Formula	Space group	Case	Method	Remark	Volume per atom [Å³ per atom]	expt.
Ba$_2$TaMoO$_6$	Fm$\bar{3}$m	at 10 gigapascals	DFT-PBEsol	-	13	-
Sc$_2$GeTe$_4$	I$\bar{4}$m2	-	DFT-r2SCAN	-	29	-
Cu6Se	R-3m	-	DFT-r2SCAN	-	13	-
C$_{20}$H$_{16}$Cl$_4$Cu$_4$P$_4$	P$\bar{1}$	-	rVV10	-	13	-
Y$_2$Zr$_2$Se$_3$S$_3$	Pm	-	MACE-MPA-0 (machine-learned potential)	-	26	-
MgAg$_2$SnTe$_4$	C2	-	DFT-r2SCAN	-	34	-
Ti$_3$Cu$_4$	I4/mmm	under biaxial strain of -1.2% in the (001) plane	PET-OMat-S (machine-learned potential)	-	14	unstrained Ti3Cu4 (I4/mmm): volume = 13.86 Å³/atom (diffraction)
ordered RhAl$_{0.625}$Ga$_{0.375}$	P1	P1 ordering, 50% unlike pairs	DFT-r2SCAN	-	14	-
ScHf2Fe9	R-3m	+3% biaxial strain in the (0001) plane	PET-OMat-S (machine-learned potential)	-	14	-
Ru$_2$CuAl$_6$	C2/c	-	DFT-HSE06	-	16	-
MgCd3Ga5	Fmm2	-	PET-OMat-S (machine-learned potential)	-	21	-
CrFe$_3$Se$_4$	P$\bar{4}$3m	-	DFT-PBEsol	doubtful	20	-